Relaxed structures from a DFT study of vanadium (V, which isn't a vacancy) on As's site in As2Te3 (C2/m)

They can include metastable forms and reference structures, such as a clean host or a free molecule. Learned potentials proposed many of the starting structures, and made any amorphous part.

A periodic cell (As39Te60V, charge -1, atomic moments summing to 2.4 μB), relaxed in r2SCAN+rVV10:
100
Lattice="-14.6132 0 -0.0479 -6.4507 10.0542 -9.9761 -6.4507 -10.0542 -9.9761" pbc="T T T"
Te -14.861 0.005 -19.673
As -17.391 0.006 -18.611
Te -12.678 -2.001 -17.07
Te -20.014 0.002 -17.145
Te -12.683 2.011 -17.074
Te -16.481 -2.005 -16.66
Te -23.759 0.003 -16.672
Te -16.481 2.011 -16.66
As -11.618 -4.045 -15.602
As -18.926 -2.014 -15.647
As -18.925 2.022 -15.648
As -11.625 4.052 -15.61
As -11.558 0.005 -15.537
As -22.421 -2.056 -14.529
As -22.418 2.058 -14.527
As -15.165 -4.035 -14.442
As -15.13 -0.002 -14.397
As -15.163 4.028 -14.437
Te -10.295 -6.039 -13.384
Te -17.595 -4.01 -13.392
Te -10.204 -1.966 -13.359
Te -17.584 -0.001 -13.394
Te -10.196 1.971 -13.354
Te -17.594 4.01 -13.391
Te -10.29 6.038 -13.377
Te -21.359 -4.036 -12.963
Te -21.462 0.002 -12.952
Te -21.355 4.037 -12.96
Te -14.07 -6.027 -12.918
Te -14.064 -2.01 -12.895
Te -14.062 2.006 -12.892
Te -14.071 6.023 -12.914
V -9.316 0.001 -11.557
As -16.684 -6.029 -11.455
As -16.67 -2.01 -11.46
As -16.67 2.004 -11.46
As -16.682 6.024 -11.452
As -9.385 -8.036 -11.439
As -9.328 -4.013 -11.405
As -9.33 4.017 -11.404
As -9.383 8.029 -11.436
Te -11.915 -8.028 -10.353
Te -19.216 -6.035 -10.376
Te -11.884 -3.997 -10.362
Te -19.224 -2.006 -10.388
Te -19.222 2.007 -10.384
Te -11.884 3.997 -10.361
Te -19.215 6.032 -10.373
Te -11.835 0.003 -10.345
Te -11.912 8.028 -10.35
Te -8.426 -1.961 -9.768
Te -8.423 1.966 -9.762
Te -15.712 -8.036 -9.716
Te -8.391 -6.038 -9.697
Te -15.708 -4.016 -9.718
Te -15.709 0.002 -9.703
Te -15.706 4.019 -9.719
Te -8.391 6.043 -9.692
Te -15.708 8.041 -9.715
As -18.252 -3.993 -8.656
As -18.25 3.997 -8.654
As -18.251 -8.038 -8.627
As -10.928 -6.011 -8.614
As -10.923 -1.975 -8.647
As -18.236 0.001 -8.643
As -10.923 1.979 -8.646
As -10.926 6.019 -8.607
As -18.249 8.042 -8.624
Te -13.543 -6.016 -7.18
Te -6.252 -4.02 -7.156
Te -13.556 -2.012 -7.153
Te -13.54 6.021 -7.176
Te -6.269 0.001 -7.146
Te -13.553 2.018 -7.148
Te -6.248 4.02 -7.148
Te -17.335 -6.019 -6.684
Te -17.342 -2.005 -6.707
Te -10.005 0 -6.67
Te -17.336 2.004 -6.703
Te -17.329 6.024 -6.68
Te -10.008 -4.029 -6.649
Te -10.005 4.031 -6.645
As -12.462 0.001 -5.664
As -12.461 -4.01 -5.649
As -5.181 -2.007 -5.64
As -5.169 2.011 -5.627
As -12.458 4.015 -5.643
As -16.008 -4.009 -4.468
As -16.009 -0.002 -4.464
As -16.011 4.006 -4.472
As -8.709 -2.016 -4.448
As -8.708 2.007 -4.448
Te -11.148 -2.015 -3.418
Te -3.844 -0.003 -3.406
Te -11.148 2.012 -3.418
Te -14.927 -2.003 -2.947
Te -7.621 -0.004 -2.929
Te -14.931 2.001 -2.948
As -10.225 -0.004 -1.466
Te -12.762 -0.004 -0.381

A periodic cell (As19Te30V, charge +1, atomic moments summing to 1.1 μB), relaxed in r2SCAN+rVV10:
50
Lattice="-0.8559 0 9.9521 7.3066 -10.0542 0.0239 7.3066 10.0542 0.0239" pbc="T T T"
Te 5.403 -1.978 0.247
Te 5.401 1.98 0.25
Te 5.32 -6.094 0.359
Te 5.32 6.096 0.365
Te 12.605 -0.004 0.452
As 10.07 -3.952 1.379
As 10.069 -0.004 1.414
As 2.94 2.035 1.448
As 10.07 3.947 1.371
As 2.949 -2.032 1.454
Te 7.227 0.002 2.526
Te 7.321 -4.082 2.643
Te 7.326 4.081 2.651
Te 7.505 -8.05 2.818
Te 7.515 8.041 2.827
Te 3.655 -4.066 3.409
Te 10.692 -2.003 3.439
Te 3.695 0.001 3.424
Te 10.7 1.999 3.43
Te 3.64 4.067 3.407
As 8.155 -2.005 4.091
As 8.165 2.003 4.091
As 8.464 -6.041 4.287
As 1.211 -0.001 4.288
As 8.478 6.034 4.295
As 5.143 -2.113 5.611
As 5.154 2.111 5.628
As 5.281 -6.073 5.761
As 12.628 0 5.8
As 5.289 6.071 5.765
Te 10.11 -3.985 6.622
Te 10.134 -0.001 6.561
Te 10.106 3.98 6.625
Te 2.731 -1.952 6.679
Te 2.733 1.952 6.681
Te 6.005 -0.002 7.124
Te 6.248 -4.03 7.181
Te 6.254 4.032 7.192
Te 6.269 -8.066 7.316
Te 6.27 8.066 7.317
V 3.587 0 8.468
As 3.547 -4.132 8.564
As 10.854 -1.952 8.566
As 10.858 1.944 8.566
As 3.551 4.133 8.57
Te 8.352 -6.06 9.644
Te 8.315 -2.004 9.568
Te 8.315 1.994 9.568
Te 8.352 6.059 9.646
Te 1.204 -0.005 9.67

A periodic cell (As39Te60V, charge +1, atomic moments summing to 1.1 μB), relaxed in r2SCAN+rVV10:
100
Lattice="-14.6132 0 -0.0479 -6.4507 10.0542 -9.9761 -6.4507 -10.0542 -9.9761" pbc="T T T"
Te -14.855 0.004 -19.66
As -17.395 0.011 -18.602
Te -12.671 -1.991 -17.1
Te -20.003 0.004 -17.135
Te -12.672 2.011 -17.098
Te -16.474 -2.005 -16.68
Te -23.758 0.002 -16.677
Te -16.484 2.017 -16.683
As -11.613 -4.035 -15.631
As -18.911 -2.011 -15.643
As -11.57 0.01 -15.59
As -18.92 2.025 -15.644
As -11.621 4.059 -15.63
As -22.436 -2.067 -14.513
As -22.446 2.059 -14.515
As -15.137 -4.039 -14.416
As -15.125 -0.008 -14.38
As -15.114 4.012 -14.389
Te -10.278 -6.029 -13.35
Te -17.574 -4.008 -13.393
Te -17.579 0.01 -13.388
Te -17.559 4.011 -13.385
Te -10.186 -1.93 -13.301
Te -10.204 1.942 -13.304
Te -10.268 6.042 -13.347
Te -21.368 -4.049 -12.965
Te -21.353 4.032 -12.971
Te -14.062 -6.04 -12.906
Te -14.055 -2.013 -12.886
Te -21.478 0.005 -12.908
Te -14.045 1.989 -12.868
Te -14.051 6.022 -12.887
As -16.66 -6.044 -11.453
As -16.65 -2.018 -11.477
V -9.317 -0.004 -11.517
As -16.653 1.995 -11.46
As -9.373 -8.072 -11.431
As -9.369 -4.076 -11.429
As -9.364 4.054 -11.423
As -16.656 6.023 -11.441
As -9.372 8.037 -11.424
Te -11.914 -8.041 -10.358
Te -19.203 -6.037 -10.372
Te -11.9 -4.003 -10.357
Te -19.211 -2.011 -10.393
Te -11.785 -0.005 -10.368
Te -19.211 2.024 -10.389
Te -11.888 4.005 -10.352
Te -19.2 6.039 -10.368
Te -11.906 8.037 -10.354
Te -8.414 -1.933 -9.809
Te -8.424 1.94 -9.809
Te -15.689 -8.034 -9.722
Te -8.399 -6.043 -9.71
Te -15.697 -4.007 -9.732
Te -15.691 -0.004 -9.716
Te -15.693 4.009 -9.722
Te -8.39 6.042 -9.71
Te -15.687 8.042 -9.715
As -18.238 -3.98 -8.673
As -18.221 0.009 -8.67
As -18.239 4.004 -8.665
As -18.229 -8.029 -8.646
As -10.938 -6.046 -8.626
As -10.904 -2.014 -8.621
As -10.914 2.013 -8.619
As -10.924 6.057 -8.608
As -18.232 8.056 -8.644
Te -13.538 -6.024 -7.177
Te -6.258 -4.012 -7.198
Te -13.495 -2.009 -7.171
Te -6.271 0.015 -7.205
Te -13.503 2.016 -7.166
Te -6.244 4.034 -7.176
Te -13.525 6.034 -7.174
Te -17.324 -6.024 -6.669
Te -10.023 -4.027 -6.667
Te -17.355 -2.002 -6.721
Te -9.984 -0.005 -6.683
Te -17.337 2.001 -6.724
Te -9.995 4.025 -6.676
Te -17.322 6.038 -6.67
As -5.201 -1.983 -5.704
As -12.421 0.009 -5.658
As -5.178 2.004 -5.69
As -12.43 4.03 -5.652
As -12.453 -4.02 -5.644
As -15.992 -4.012 -4.461
As -15.996 -0.014 -4.453
As -16.008 3.991 -4.466
As -8.689 -2.023 -4.425
As -8.693 1.991 -4.435
Te -11.13 -2.011 -3.401
Te -3.829 0.002 -3.379
Te -11.132 2.011 -3.411
Te -14.919 -2.004 -2.942
Te -7.604 -0.011 -2.919
Te -14.926 1.988 -2.948
As -10.201 -0.014 -1.474
Te -12.745 0.006 -0.383

A periodic cell (As19Te30V, charge +1, atomic moments summing to 1.1 μB), relaxed in r2SCAN+rVV10 with forces of up to 0.11 eV/Å left:
50
Lattice="-0.8559 0 9.9521 7.3066 -10.0542 0.0239 7.3066 10.0542 0.0239" pbc="T T T"
Te 5.422 -1.956 0.247
Te 5.416 1.993 0.253
Te 5.351 -6.058 0.394
Te 5.349 6.116 0.361
Te 12.64 0.05 0.484
As 10.083 -3.855 1.358
As 2.942 -2.034 1.399
As 10.09 0.07 1.423
As 10.098 4.004 1.392
As 2.97 2.014 1.475
Te 7.245 0.026 2.517
Te 7.328 4.097 2.62
Te 7.396 -4.065 2.696
Te 7.502 8.067 2.809
Te 7.55 -8.008 2.86
Te 3.633 -4.043 3.355
Te 3.707 -0.011 3.403
Te 10.74 -1.948 3.451
Te 10.706 2.048 3.45
Te 3.754 4.062 3.47
As 8.203 -1.953 4.108
As 8.156 2.031 4.089
As 8.56 -6.036 4.349
As 1.228 0.005 4.292
As 8.464 6.064 4.264
As 5.044 2.21 5.492
As 5.226 -2.072 5.685
As 5.274 6.127 5.747
As 5.384 -6.048 5.811
As 12.703 0.041 5.84
Te 10.102 -3.927 6.647
Te 10.194 0.052 6.571
Te 10.179 3.998 6.606
Te 2.758 -1.967 6.691
Te 2.681 1.975 6.682
Te 6.021 0.047 7.088
Te 6.232 4.049 7.096
Te 6.302 -4.002 7.268
Te 6.308 8.08 7.336
Te 6.343 -8.034 7.372
V 3.631 0.024 8.457
As 3.58 -4.13 8.566
As 10.914 -1.899 8.585
As 10.896 1.99 8.595
As 3.545 4.184 8.574
Te 8.345 -1.959 9.588
Te 8.337 2.021 9.553
Te 8.364 6.063 9.602
Te 8.371 -6.012 9.689
Te 1.222 0.046 9.671

A periodic cell (As39Te60V, charge +1, atomic moments summing to 1.1 μB), relaxed in r2SCAN+rVV10:
100
Lattice="-14.6132 0 -0.0479 -6.4507 10.0542 -9.9761 -6.4507 -10.0542 -9.9761" pbc="T T T"
Te -14.833 0.008 -19.617
As -17.372 0.02 -18.551
Te -12.656 -1.98 -17.07
Te -19.98 0.017 -17.093
Te -12.637 2.021 -17.044
Te -16.451 -2.001 -16.635
Te -23.738 -0.004 -16.643
Te -16.456 2.038 -16.637
As -11.613 -4.027 -15.611
As -18.889 -2.007 -15.603
As -18.895 2.035 -15.598
As -11.59 4.071 -15.575
As -11.545 0.013 -15.543
As -22.405 -2.057 -14.472
As -22.46 2.087 -14.52
As -15.124 -4.044 -14.397
As -15.113 -0.001 -14.357
As -15.092 4.022 -14.347
Te -17.554 -4.011 -13.356
Te -17.567 0.016 -13.361
Te -17.545 4.029 -13.357
Te -10.243 -6.023 -13.308
Te -10.164 -1.939 -13.279
Te -10.196 1.947 -13.279
Te -10.262 6.068 -13.319
Te -21.347 4.044 -12.964
Te -14.042 -6.038 -12.88
Te -21.334 -4.048 -12.922
Te -14.044 -2.008 -12.862
Te -21.468 0.01 -12.888
Te -14.033 1.996 -12.834
Te -14.029 6.034 -12.843
As -16.629 -2.015 -11.451
V -9.299 -0.015 -11.495
As -9.342 -8.063 -11.388
As -16.633 -6.042 -11.415
As -9.339 -4.079 -11.399
As -16.65 2.006 -11.428
As -9.34 4.065 -11.398
As -16.639 6.035 -11.411
As -9.347 8.048 -11.389
Te -19.191 -2.015 -10.361
Te -19.208 2.027 -10.372
Te -11.88 -8.031 -10.317
Te -19.176 -6.028 -10.327
Te -11.871 -3.999 -10.327
Te -11.771 0.007 -10.347
Te -11.865 4.02 -10.321
Te -19.186 6.05 -10.345
Te -11.875 8.048 -10.305
Te -8.39 -1.919 -9.773
Te -8.415 1.95 -9.786
Te -15.664 -8.028 -9.682
Te -8.373 -6.026 -9.66
Te -15.668 -3.989 -9.704
Te -15.676 0.012 -9.691
Te -15.685 4.016 -9.689
Te -8.372 6.04 -9.678
Te -15.675 8.043 -9.676
As -18.21 -3.955 -8.652
As -18.204 -8.028 -8.611
As -10.914 -6.032 -8.586
As -10.878 -2.003 -8.596
As -18.202 0.03 -8.65
As -10.899 2.016 -8.599
As -18.227 4.016 -8.635
As -10.903 6.05 -8.567
As -18.22 8.051 -8.613
Te -6.224 -4.004 -7.155
Te -6.258 0.016 -7.183
Te -6.241 4.042 -7.161
Te -13.516 -6.015 -7.139
Te -13.481 -1.996 -7.144
Te -13.499 2.025 -7.131
Te -13.504 6.035 -7.137
Te -17.339 -1.978 -6.684
Te -17.338 2.011 -6.702
Te -17.324 6.031 -6.658
Te -17.29 -6.015 -6.613
Te -10.012 -4.002 -6.639
Te -9.966 0.005 -6.649
Te -9.972 4.027 -6.637
As -5.183 -1.971 -5.66
As -5.182 2.014 -5.674
As -12.442 -4.003 -5.612
As -12.406 0.019 -5.634
As -12.413 4.028 -5.622
As -15.99 -3.987 -4.434
As -8.663 -2.014 -4.386
As -15.964 0.004 -4.4
As -8.67 1.996 -4.408
As -15.969 3.991 -4.413
Te -11.104 -1.996 -3.367
Te -11.102 2.019 -3.372
Te -3.804 0.024 -3.339
Te -14.89 -1.99 -2.905
Te -7.59 -0.001 -2.883
Te -14.885 2.001 -2.894
As -10.181 -0.009 -1.435
Te -12.725 0.023 -0.345

A periodic cell (As19Te30V, charge +2), relaxed in HSE06:
50
Lattice="-0.8559 0 9.9521 7.3066 -10.0542 0.0239 7.3066 10.0542 0.0239" pbc="T T T"
Te 5.456 -1.938 0.217
Te 5.456 1.938 0.212
Te 5.37 -6.087 0.35
Te 5.378 6.088 0.345
Te 12.652 -0.001 0.431
As 10.156 -3.892 1.356
As 10.148 3.893 1.355
As 3.098 -2.163 1.513
As 10.164 0.001 1.474
As 3.095 2.17 1.5
Te 7.36 -0.002 2.587
Te 7.418 -4.066 2.672
Te 7.414 4.063 2.67
Te 7.587 -8.046 2.845
Te 7.588 8.043 2.843
Te 3.675 -4.018 3.424
Te 3.677 4.011 3.423
Te 10.802 -2.018 3.455
Te 3.776 -0.006 3.452
Te 10.796 2.014 3.455
As 8.284 -2.013 4.12
As 8.279 2.008 4.12
As 8.487 -6.037 4.296
As 1.314 -0.002 4.3
As 8.482 6.032 4.295
As 5.14 -2.078 5.618
As 5.145 2.075 5.621
As 5.311 -6.066 5.782
As 12.659 0.004 5.802
As 5.31 6.068 5.777
Te 10.138 -4.014 6.644
Te 10.192 0.001 6.605
Te 2.771 1.916 6.748
Te 10.139 4.014 6.65
Te 2.77 -1.92 6.753
Te 6.261 -4.01 7.159
Te 5.903 -0.002 7.193
Te 6.263 4.012 7.155
Te 6.29 -8.06 7.299
Te 6.29 8.063 7.293
As 3.589 -4.172 8.559
As 10.92 -1.92 8.579
V 3.523 -0.001 8.57
As 10.92 1.923 8.585
As 3.597 4.176 8.553
Te 8.398 -1.984 9.618
Te 1.322 -0.006 9.613
Te 8.397 1.977 9.618
Te 8.453 -6.03 9.694
Te 8.447 6.027 9.696

A periodic cell (As19Te30V, charge +2), relaxed in HSE06:
50
Lattice="-0.8559 0 9.9521 7.3066 -10.0542 0.0239 7.3066 10.0542 0.0239" pbc="T T T"
Te 5.368 -6.107 0.349
Te 5.453 -1.973 0.275
Te 5.456 1.977 0.269
Te 5.373 6.107 0.343
Te 12.661 -0.003 0.436
As 10.151 -3.936 1.369
As 3.027 -2.08 1.449
As 10.151 0.001 1.431
As 3.027 2.092 1.428
As 10.146 3.94 1.368
Te 7.326 -0.001 2.577
Te 7.411 -4.081 2.668
Te 7.407 4.077 2.666
Te 7.585 -8.062 2.864
Te 7.587 8.058 2.862
Te 3.675 -4.055 3.407
Te 10.76 2.025 3.449
Te 3.674 4.042 3.41
Te 10.762 -2.029 3.454
Te 3.784 -0.007 3.473
As 8.243 -2.016 4.111
As 8.241 2.013 4.11
As 8.505 -6.032 4.293
As 1.316 -0.001 4.314
As 8.506 6.025 4.288
As 5.129 -2.052 5.624
As 5.138 2.05 5.63
As 5.326 -6.055 5.796
As 12.704 0.003 5.806
As 5.327 6.057 5.789
Te 10.222 0.001 6.557
Te 10.161 -4.004 6.658
Te 2.75 -1.972 6.727
Te 2.751 1.962 6.718
Te 10.16 4.003 6.669
Te 6.035 -0.005 7.128
Te 6.246 -4.003 7.19
Te 6.248 4.005 7.189
Te 6.301 -8.064 7.325
Te 6.299 8.065 7.32
V 3.637 -0.002 8.501
As 3.63 4.145 8.549
As 3.622 -4.14 8.555
As 10.922 -1.934 8.577
As 10.925 1.937 8.583
Te 8.401 -1.989 9.613
Te 8.4 1.98 9.613
Te 8.444 -6.066 9.677
Te 8.438 6.067 9.681
Te 1.248 0 9.756

A periodic cell (As19Te30V, charge +1, net moment 1 μB), relaxed in HSE06:
50
Lattice="-0.8559 0 9.9521 7.3066 -10.0542 0.0239 7.3066 10.0542 0.0239" pbc="T T T"
Te 5.424 -1.988 0.279
Te 5.427 1.983 0.276
Te 5.356 -6.066 0.358
Te 12.662 -0.001 0.449
Te 5.366 6.07 0.351
As 10.159 -3.958 1.395
As 2.976 -2.018 1.449
As 10.161 0.002 1.434
As 2.978 2.008 1.448
As 10.147 3.959 1.391
Te 7.352 -0.006 2.578
Te 7.438 -4.076 2.686
Te 7.424 4.068 2.676
Te 7.574 -8.041 2.827
Te 7.568 8.035 2.822
Te 3.686 -4.069 3.409
Te 10.799 -1.989 3.444
Te 3.726 -0.012 3.411
Te 10.791 1.99 3.439
Te 3.704 4.053 3.427
As 8.289 -2.001 4.117
As 8.279 1.996 4.111
As 8.545 -6.038 4.287
As 1.262 -0.006 4.271
As 8.53 6.027 4.278
As 5.162 2.094 5.645
As 5.172 -2.096 5.659
As 5.31 -6.063 5.804
As 12.669 0.003 5.833
As 5.292 6.058 5.789
Te 10.192 0.004 6.604
Te 10.145 -3.981 6.663
Te 2.761 -1.969 6.683
Te 2.756 1.958 6.684
Te 10.156 3.977 6.661
Te 6.043 -0.003 7.127
Te 6.263 -4.014 7.211
Te 6.26 4.011 7.19
Te 6.301 -8.056 7.321
Te 6.295 8.05 7.306
V 3.634 -0.004 8.473
As 3.59 -4.113 8.59
As 10.91 -1.964 8.582
As 10.91 1.961 8.593
As 3.598 4.111 8.593
Te 8.401 -2.016 9.622
Te 8.397 2 9.614
Te 8.428 -6.053 9.687
Te 1.203 -0.002 9.729
Te 8.42 6.044 9.675

A periodic cell (As19Te30V, net moment 2 μB), relaxed in HSE06:
50
Lattice="-0.8559 0 9.9521 7.3066 -10.0542 0.0239 7.3066 10.0542 0.0239" pbc="T T T"
Te 5.418 -1.971 0.284
Te 5.423 1.971 0.281
Te 5.377 -6.057 0.364
Te 12.667 -0.003 0.438
Te 5.382 6.058 0.362
As 10.188 -3.99 1.416
As 2.952 -1.982 1.42
As 10.185 -0.001 1.442
As 2.957 1.991 1.414
As 10.183 3.984 1.417
Te 7.382 -0.001 2.615
Te 7.45 -4.078 2.688
Te 7.451 4.077 2.694
Te 7.559 -8.039 2.821
Te 7.56 8.038 2.828
Te 3.721 -4.064 3.426
Te 10.836 -2.003 3.449
Te 3.725 0 3.421
Te 10.838 1.996 3.445
Te 3.717 4.06 3.416
As 8.335 -2.012 4.124
As 8.338 2.006 4.125
As 8.559 -6.039 4.275
As 1.263 0.001 4.254
As 8.563 6.037 4.282
As 5.163 -2.098 5.639
As 5.175 2.09 5.647
As 5.257 -6.048 5.774
As 12.604 0.002 5.823
As 5.269 6.049 5.778
Te 10.148 -0.001 6.638
Te 10.126 -3.998 6.667
Te 2.762 -1.966 6.681
Te 2.769 1.966 6.68
Te 10.117 3.995 6.673
Te 6.056 -0.004 7.108
Te 6.26 -4.013 7.181
Te 6.267 4.011 7.188
Te 6.273 -8.045 7.274
Te 6.278 8.049 7.275
V 3.648 -0.001 8.459
As 3.601 -4.09 8.603
As 10.895 -1.973 8.59
As 10.893 1.973 8.589
As 3.608 4.094 8.595
Te 8.405 -2.014 9.639
Te 8.403 2.008 9.642
Te 8.431 -6.053 9.67
Te 1.195 -0.003 9.706
Te 8.426 6.049 9.676

A periodic cell (As19Te30V, charge -1, net moment 3 μB), relaxed in HSE06:
50
Lattice="-0.8559 0 9.9521 7.3066 -10.0542 0.0239 7.3066 10.0542 0.0239" pbc="T T T"
Te 5.401 -1.984 0.297
Te 5.402 1.984 0.298
Te 5.375 -6.062 0.363
Te 12.659 0 0.446
Te 5.376 6.061 0.363
As 10.193 -4.013 1.428
As 2.934 -1.981 1.417
As 10.17 -0.001 1.408
As 2.935 1.982 1.415
As 10.192 4.013 1.426
Te 7.367 0 2.598
Te 7.443 -4.093 2.693
Te 7.443 4.091 2.694
Te 7.557 -8.039 2.857
Te 7.556 8.037 2.858
Te 3.715 -4.092 3.417
Te 10.822 -1.989 3.425
Te 3.728 -0.001 3.414
Te 10.823 1.986 3.423
Te 3.716 4.089 3.416
As 8.329 -2.011 4.103
As 8.329 2.008 4.105
As 8.572 -6.032 4.294
As 1.271 -0.001 4.272
As 8.571 6.029 4.295
As 5.179 -2.083 5.62
As 5.183 2.083 5.624
As 5.273 -6.044 5.792
As 12.64 -0.001 5.85
As 5.277 6.044 5.795
Te 2.782 -1.998 6.647
Te 10.183 -0.002 6.633
Te 2.782 1.998 6.646
Te 10.137 -3.978 6.664
Te 10.135 3.977 6.665
Te 6.057 -0.001 7.088
Te 6.269 -3.997 7.193
Te 6.27 3.996 7.196
Te 6.287 -8.038 7.303
Te 6.29 8.038 7.306
V 3.639 0 8.461
As 3.617 -4.036 8.607
As 10.881 -2 8.596
As 10.882 1.998 8.593
As 3.617 4.036 8.606
Te 8.392 -2.018 9.614
Te 8.392 2.013 9.616
Te 8.424 -6.063 9.66
Te 1.169 -0.002 9.734
Te 8.423 6.06 9.659

A periodic cell (As19Te30V, charge +1, net moment 1 μB), relaxed in HSE06:
50
Lattice="-0.8559 0 9.9521 7.3066 -10.0542 0.0239 7.3066 10.0542 0.0239" pbc="T T T"
Te 5.416 -1.971 0.253
Te 5.42 1.972 0.253
Te 5.363 -6.065 0.36
Te 5.371 6.073 0.356
Te 12.673 0.001 0.462
As 10.156 -3.953 1.397
As 2.966 -2.022 1.438
As 10.16 -0.001 1.424
As 2.97 2.018 1.443
As 10.146 3.955 1.392
Te 7.338 -0.001 2.556
Te 7.436 -4.068 2.683
Te 7.424 4.066 2.677
Te 7.589 -8.041 2.855
Te 7.586 8.041 2.853
Te 3.702 -4.078 3.418
Te 10.781 -1.978 3.449
Te 3.749 -0.007 3.408
Te 10.777 1.984 3.442
Te 3.714 4.073 3.429
As 8.269 -1.989 4.107
As 8.264 1.99 4.103
As 8.559 -6.026 4.292
As 1.291 -0.002 4.292
As 8.55 6.021 4.286
As 5.129 -2.09 5.631
As 5.128 2.091 5.628
As 5.316 -6.068 5.799
As 12.715 0.004 5.849
As 5.311 6.068 5.792
Te 10.232 0.006 6.596
Te 10.162 -3.965 6.666
Te 2.728 -1.973 6.688
Te 2.727 1.971 6.69
Te 10.164 3.967 6.665
Te 5.999 -0.002 7.122
Te 6.242 -4.002 7.189
Te 6.245 4.005 7.18
Te 6.314 -8.047 7.344
Te 6.312 8.049 7.337
V 3.595 0 8.464
As 3.591 -4.118 8.594
As 10.919 -1.958 8.593
As 10.919 1.957 8.6
As 3.6 4.119 8.598
Te 8.403 -2.007 9.609
Te 8.398 1.995 9.604
Te 8.424 -6.041 9.692
Te 1.193 0.001 9.735
Te 8.413 6.038 9.682

A periodic cell (As19Te30V, charge +2), relaxed in DD-RSH-CAM:
50
Lattice="-0.8559 0 9.9521 7.3066 -10.0542 0.0239 7.3066 10.0542 0.0239" pbc="T T T"
Te 5.465 -1.93 0.215
Te 5.465 1.931 0.21
Te 5.384 -6.092 0.356
Te 12.669 -0.001 0.438
Te 5.393 6.093 0.351
As 10.147 -3.901 1.362
As 10.138 3.901 1.361
As 3.068 -2.142 1.508
As 10.157 0.001 1.474
As 3.065 2.147 1.497
Te 7.35 -0.002 2.592
Te 7.406 -4.068 2.666
Te 7.401 4.065 2.665
Te 7.604 -8.044 2.838
Te 7.606 8.04 2.836
Te 3.696 -4.025 3.434
Te 3.698 4.017 3.433
Te 10.806 -2.022 3.471
Te 3.785 -0.005 3.459
Te 10.8 2.019 3.47
As 8.273 -2.019 4.133
As 8.268 2.014 4.133
As 8.495 -6.038 4.318
As 1.308 -0.001 4.317
As 8.491 6.033 4.316
As 5.132 -2.096 5.592
As 5.138 2.093 5.597
As 5.314 -6.068 5.771
As 12.666 0.004 5.789
As 5.315 6.071 5.766
Te 10.127 -4.005 6.638
Te 10.189 0.001 6.588
Te 10.128 4.006 6.644
Te 2.756 1.914 6.749
Te 2.755 -1.918 6.754
Te 6.261 -4.009 7.166
Te 5.9 -0.003 7.183
Te 6.263 4.012 7.162
Te 6.299 -8.058 7.305
Te 6.299 8.062 7.298
As 3.601 -4.166 8.558
As 10.931 -1.921 8.572
V 3.55 0 8.554
As 10.93 1.923 8.577
As 3.608 4.17 8.553
Te 8.386 -1.98 9.611
Te 1.326 -0.007 9.627
Te 8.385 1.973 9.611
Te 8.434 -6.031 9.689
Te 8.428 6.028 9.69

A periodic cell (As19Te30V, charge +2), relaxed in DD-RSH-CAM:
50
Lattice="-0.8559 0 9.9521 7.3066 -10.0542 0.0239 7.3066 10.0542 0.0239" pbc="T T T"
Te 5.466 -1.984 0.273
Te 5.47 1.983 0.271
Te 5.387 -6.098 0.361
Te 5.395 6.097 0.358
Te 12.69 -0.002 0.462
As 10.143 -3.959 1.385
As 2.985 -2.04 1.439
As 10.158 0 1.438
As 2.988 2.045 1.431
As 10.136 3.958 1.383
Te 7.325 -0.001 2.566
Te 7.412 -4.084 2.66
Te 7.407 4.081 2.66
Te 7.605 -8.056 2.862
Te 7.604 8.053 2.862
Te 3.711 -4.089 3.423
Te 3.803 -0.003 3.437
Te 3.711 4.084 3.429
Te 10.769 -2.006 3.476
Te 10.769 2.006 3.472
As 8.234 -2.015 4.119
As 8.234 2.011 4.119
As 8.53 -6.026 4.312
As 1.331 -0.002 4.322
As 8.53 6.021 4.309
As 5.102 -2.073 5.609
As 5.108 2.073 5.612
As 5.317 -6.059 5.773
As 12.723 0.002 5.8
As 5.32 6.061 5.769
Te 10.223 -0.002 6.55
Te 10.15 -3.976 6.666
Te 2.7 -1.998 6.703
Te 2.703 1.993 6.7
Te 10.148 3.974 6.671
Te 6.032 -0.003 7.1
Te 6.241 -4.001 7.184
Te 6.243 4.001 7.183
Te 6.314 -8.055 7.323
Te 6.314 8.055 7.32
V 3.628 -0.001 8.477
As 3.637 -4.129 8.566
As 10.941 -1.946 8.581
As 10.942 1.947 8.585
As 3.644 4.132 8.563
Te 8.399 -1.985 9.611
Te 8.397 1.976 9.609
Te 8.427 -6.058 9.677
Te 8.421 6.057 9.678
Te 1.19 0.001 9.758

A periodic cell (As19Te30V, net moment 2 μB), relaxed in DD-RSH-CAM:
50
Lattice="-0.8559 0 9.9521 7.3066 -10.0542 0.0239 7.3066 10.0542 0.0239" pbc="T T T"
Te 5.446 -1.981 0.238
Te 5.448 1.981 0.238
Te 5.406 -6.064 0.368
Te 5.408 6.065 0.373
Te 12.702 -0.002 0.477
As 10.183 -3.95 1.424
As 2.967 -2.02 1.421
As 10.177 -0.003 1.433
As 2.97 2.028 1.422
As 10.181 3.942 1.419
Te 7.374 0 2.577
Te 7.459 -4.081 2.687
Te 7.463 4.081 2.692
Te 7.633 -8.037 2.89
Te 7.636 8.034 2.893
Te 3.845 0 3.423
Te 3.78 4.087 3.445
Te 3.789 -4.088 3.454
Te 10.825 -1.986 3.471
Te 10.831 1.979 3.469
As 8.306 -2.001 4.125
As 8.312 1.998 4.125
As 8.615 -6.029 4.338
As 1.385 -0.001 4.328
As 8.621 6.026 4.343
As 5.017 -2.088 5.547
As 5.029 2.083 5.558
As 5.218 -6.053 5.728
As 5.235 6.055 5.741
As 12.683 -0.001 5.838
Te 10.208 -0.002 6.637
Te 10.094 -3.958 6.679
Te 2.627 -2.009 6.658
Te 2.633 2.011 6.659
Te 10.085 3.956 6.685
Te 5.955 0 7.05
Te 6.193 -3.996 7.105
Te 6.2 3.993 7.118
Te 6.289 -8.017 7.296
Te 6.295 8.022 7.305
V 3.58 0 8.44
As 3.622 -4.119 8.589
As 10.944 -1.961 8.601
As 10.944 1.958 8.598
As 3.624 4.122 8.589
Te 8.411 -2.008 9.624
Te 8.409 2.002 9.625
Te 8.422 -6.038 9.694
Te 8.422 6.034 9.697
Te 1.159 -0.002 9.765
